First-principles data

alpha-HfNBr, neutral hafnium monovacancy, calculated in a cell of 24 atoms
functional: optB88-vdW
remark: doubtful: the moment doesn't fit the electron count, so bands are partly filled on this k-mesh
calculated largest energy gap near the Fermi level: 2.503 eV
calculated HOMO-LUMO energy gap ΔEHL: 0.000 eV

WS2 (No. 194)
functional: PET-OMAD-S+D3(BJ) (machine-learned potential)
formation energy: -1.02 eV per atom
experiment: formation enthalpy = -0.89619 eV/atom (298 K)

ordered Zr0.5Ti0.5O2 (100) (No. 51), thickness t = 3.9 Å
functional: DFT-PBEsol
calculated bandgap: 2.85 eV
experiment: bulk Zr0.5Ti0.5O2 (alloy, Pbcn): band gap = 3.65 eV (diffuse reflectance at room temperature)

TiCoBi (F-43m), (110) surface, 4.2 Å film
functional: DFT (r2SCAN)
surface formation energy: 1.36 J m-2

Na2CdCl4 (010) (No. 55), thickness t = 11.8 Å
functional: DFT-PBE
VBM depth below vacuum: 7.05 eV

Fe3NiSb3As5 (No. 6)
functional: AM05
N(E) within ~0.4 eV of EF: 0.486 states/eV per atom
spin polarization ratio near the Fermi energy: 0.62 %
largest local spin magnetic moment μ_spin: 0.551 Bohr magnetons

ZrTi2N3 (No. 164), neutral zirconium monovacancy, calculated in a cell of 24 atoms
functional: DFT (LDA)
N(E) within ~0.4 eV of EF: 0.351 states/eV per atom

Pd2Pt4Ge3 (010) (No. 38), thickness t = 11.6 Å
functional: PET-MAD-S 1.6 (machine-learned potential)
surface formation energy: 1.36 J m-2

Ni, (0001) film, ≈10-Å-thick layer
functional: DFT (LDA)
net magnetization: 0.62 μB/atom

B2PSb (No. 156)
functional: rSCAN
atomic volume: 14.8 Å³/atom

Ta3AlC2 MAX phase
functional: DFT-PBEsol
N(E) within ~0.4 eV of EF: 0.196 states/eV per atom

HfTaSi (Ima2), (010) surface, 12.6 Å film
functional: rev-vdW-DF2
remark: doubtful: it includes the strain energy of another functional's geometry
surface formation energy: 3.22 J m-2

SnGeS2Se2 (No. 6), sheet, N = 2 layers
functional: HSE06@PBE
remark: doubtful
VBM depth below vacuum: 6.61 eV

MgScAlO4 (No. 160), lead at the aluminum position, 1-in-4 replacement
functional: RPBE
remark: doubtful
total spin moment per cell: 0.124 Bohr magnetons
largest local spin magnetic moment μ_spin: 0.027 Bohr magnetons

alpha-GeSe, sheet, N = 2 layers
functional: rev-vdW-DF2
average nearest-neighbor distance: 2.555 Å
thickness t measured between outermost atomic centres: 8.127 Å
average interlayer spacing: 5.547 Å

FeB-type TiSi (010), thickness t = 7.3 Å
functional: DFT (LDA)
work function Φ: 3.97 eV

InGaMgO4 (11-20) (No. 160), thickness t = 6.8 Å
functional: DFT (LDA)
remark: doubtful: it includes the strain energy of another functional's geometry
surface formation energy: 1.46 J m-2

anti-CdI2-type Ta2C (10-10), thickness t = 5.4 Å
functional: DFT-PBE
remark: doubtful: it includes the strain energy of another functional's geometry
surface formation energy: 3.63 J m-2

CuAu-ordered AlGaAs2 (P-4m2)
functional: HSE06@PBE
calculated largest energy gap near the Fermi level: 1.571 eV
calculated HOMO-LUMO energy gap ΔEHL: 1.571 eV

alpha-quartz GeO2 (P3221), Al substituting for Ge, 11.1% Al
functional: PBE+D3
total spin moment per cell: 1 Bohr magnetons
largest local spin magnetic moment μ_spin: 0.256 Bohr magnetons

Na3LiI4 (R-3m), (10-10) surface, 5.2 Å film
functional: WC
calculated direct gap Eg,dir: 3.245 eV

TaNbAsP (No. 44)
functional: PET-MAD-S 1.6 (machine-learned potential)
bulk modulus: 163 GPa

Ga2NP (P3m1), neutral Cu interstitial, 36-atom cell, from the pure elements
functional: DFT-PBEsol
E_f: 1.53 eV

ScTaRu2Si2 (100) (No. 31), thickness t = 4.0 Å
functional: r2SCAN+rVV10
N(E) within ~0.2 eV of EF: 0.627 states/eV per atom